MnCoAsP7 in Cc
functional: GGA-PBE
net magnetization: 0.00 μ_B/atom

MgHg4S5 in P3m1, -1% uniaxial strain along [1-100]
functional: GGA-PBEsol
strain-induced change in total energy: 0.329 meV/atom
applied uniaxial stress (σ > 0 for tension): -0.418 GPa

O2 Te1 in Fdd2
functional: revM06
calculated band gap E_g: 6.64 eV
measured: O2 Te1 (amorphous): optical gap = 3.79 eV (UV optical absorption)

güggenite (MgCu2O3), +0.5% uniaxial strain along [100]
functional: optPBE-vdW
remark: doubtful: the average over energy may be far from the value at the Fermi level itself, and can even change the other way
N(E) within ~0.4 eV of E_F: 0.388 states/eV per atom

Co1 Ge2 V3 in P3m1
functional: GGA-PBEsol
N(E) within ~0.4 eV of E_F: 0.993 states/eV per atom
spin polarisation near the Fermi level: -1.72 %
maximum site-projected spin moment: 0.341 Bohr magnetons

cubic perovskite BaNbO3 in Pm-3m
functional: HSE
calculated band gap E_g: 0.00 eV

wolframite-type GaTaO4 in P2/c
functional: r²SCAN
electron effective mass m*: 0.93 m_0

Na3 O4 Sb1 in P-43n
functional: DFT-LDA
harmonic average of the effective mass of holes over crystal directions: 3.094 m_0

Ce1 P4 Rh4 Y3 in C2, +1% biaxial strain in the (001) plane
functional: r²SCAN
longest Rh bond length in the first coordination shell: 2.375 angstrom
relative change in the (001) interplanar spacing: -1.082 %

Hg4 Se2 Te3 Zn1 in C2/m
functional: SevenNet-0 (machine-learned potential)
heat of formation: -0.10 eV atom⁻¹

CdI2-type HfSe2, +4.5% uniaxial strain along [1-100], other dimensions held
functional: DFT-LDA
strain-induced change in total energy: 18.18 meV/atom
applied uniaxial stress (σ > 0 for tension): 5.441 GPa

Sr2N2S in C2/c
functional: PET-OMat-S (machine-learned potential)
modulus of rigidity (Hill average): 26.27 GPa
Hill Young's modulus E_H: 66.36 GPa
maximum zone-centre phonon frequency ω_max of the modelled cell: 1510 cm-1
VRH Poisson's ratio: 0.263
longitudinal acoustic velocity (polycrystalline average): 4.690 km/s
v_t (polycrystal): 2.660 km/s

ZnGa3 in P4/mmm, +1.5% uniaxial strain along [110]
functional: r²SCAN
average volume per atom: 17.0 Å³ per atom

Fe3 Mn1 in P6_3/mmc
functional: GGA-PBEsol
remark: doubtful
lowest optical phonon frequency at Γ (imaginary shown as negative): 165.7 cm-1

Gd1 O3 Ti1 in P6_3/mmc
functional: HSE
net magnetization: 1.40 μ_B/atom
measured: Gd1 O3 Ti1 (Pnma): net moment = 1.2 μB/atom (by magnetometry, on a single crystal)

As1 Au5 Ba2 Sb2 in P-4m2
functional: DFT-LDA
remark: doubtful
N(E) within ~0.2 eV of E_F: 0.290 states/eV per atom